Computed values

Task: estimate the r²SCAN result for Al incorporated on the Zn sublattice (next to 3 Au, 4 Pt and 5 Zn) in Au1 Pt2 Zn6 (C2/m) (1 out of 24).
Answer: a 8.565 Å, b 3.854 Å, unit-cell edge length c 8.235 Å, mean distance between the dopant and its 12 nearest neighbours 2.746 Å and ΔV_atom/V_atom 0.036 %

Task: estimate the r²SCAN result for Sr incorporated on the Rb sublattice in Mg2 Na1 P2 Rb1 (P4mm) (1 out of 8).
Answer: a 4.381 Å, unit-cell edge length c 7.697 Å, mean distance between the dopant and its 13 nearest neighbours 3.562 Å and ΔV_atom/V_atom -2.280 %

Task: estimate the r²SCAN result for Ag8 P1 (I4/mmm).
Answer: a 8.646 Å and unit-cell edge length c 4.118 Å

Q: What does r²SCAN give for Ag6ZnGa5 (C2/m)?
A: The a is 9.122 Å, the b is 8.963 Å, the unit-cell edge length c is 5.029 Å, the density ρ is 8.730 g cm⁻³, the nearest-neighbor distance averaged over all atoms is 2.792 Å and the lattice angle β of the conventional cell is 100.9 °.

Task: estimate the r²SCAN result for Bi substituting for Li in ferroelectric LiNbO3 (R3c) (1 in 8).
Answer: a 5.275 Å, unit-cell edge length c 13.83 Å, mean distance between the dopant and its 6 nearest neighbours 2.359 Å and ΔV_atom/V_atom 5.053 %

Task: estimate the r²SCAN result for Ge substituting for Ga (site 2 of 2) in In2Ga3Sb5 (F222) (1 in 9).
Answer: a 6.321 Å, b 6.321 Å, unit-cell edge length c 31.64 Å, mean distance between the dopant and its 4 nearest neighbours 2.738 Å and ΔV_atom/V_atom 0.943 %

Q: What does r2SCAN+D3(BJ) give for orthorhombic silicon diselenide?
A: The a is 5.940 Å, the b is 9.697 Å and the unit-cell edge length c is 5.840 Å.
Measurements on SiSe2 (Ibam) find a = 6.003 Å (quoted from Pearson's Handbook, on the paper's own axes).

Task: estimate the GGA-PBEsol result for Zn incorporated on the Pt sublattice in Pt2 W1 (Immm) (1 out of 18).
Answer: a 2.756 Å, b 3.948 Å, unit-cell edge length c 8.237 Å, mean distance between the dopant and its 12 nearest neighbours 2.763 Å and ΔV_atom/V_atom -0.217 %